First-principles data

Sr5Ag2Bi5 [C2/m, No. 12] by r²SCAN+rVV10 → theoretical band gap 0.00 eV
BaWS4 [I4_1/a, No. 88] by HSE06 hybrid DFT → theoretical band gap 2.27 eV
PbBi2O4 [R-3m, No. 166] by HSE06 hybrid DFT → theoretical band gap 2.99 eV
Mg31HgSe31 [P4mm, No. 99] by HSE06 hybrid DFT → theoretical band gap 2.70 eV
SrBe3O4 [P-62c, No. 190] by DD-r²SCANH with spin-orbit coupling → theoretical band gap 7.40 eV
MgP2 [Pna2_1, No. 33] by HSE06 hybrid DFT → theoretical band gap 2.05 eV
Mg15AlTe8Se8 [R3m, No. 160] by HSEsol → theoretical band gap 1.17 eV
ordered SrSn0.5Ge1.5P3O12 [Cm, No. 8] by DFT (PBEsol) → theoretical band gap 4.17 eV
SrTmCuS3 [Cmcm, No. 63] by r2SCAN meta-GGA (remark: 4f levels left out) → theoretical band gap 1.56 eV [experimental value: band gap = 2.57 eV (powder, diffuse reflectance)]
Tl2Se3 [R-3m, No. 166] by r²SCAN+rVV10 → theoretical band gap 0.00 eV
BeGaAsTe [Pmn2_1, No. 31] by HSE06 hybrid DFT → theoretical band gap 2.21 eV
La2Te3O12 [P2_1/c, No. 14] by HSE06 hybrid DFT → theoretical band gap 3.38 eV
TlIn7Te8Se4 [P1] by HSE06 hybrid DFT → theoretical band gap 1.27 eV
Li2CdSiTe4 [Pmn2_1, No. 31] by HSE06+D3 → theoretical band gap 2.26 eV
CuCd3InS5 [P1, No. 1] by HSE06 hybrid DFT → theoretical band gap 1.43 eV
KSb(PO4)2 [R-3, No. 148] by HSE06 hybrid DFT → theoretical band gap 5.22 eV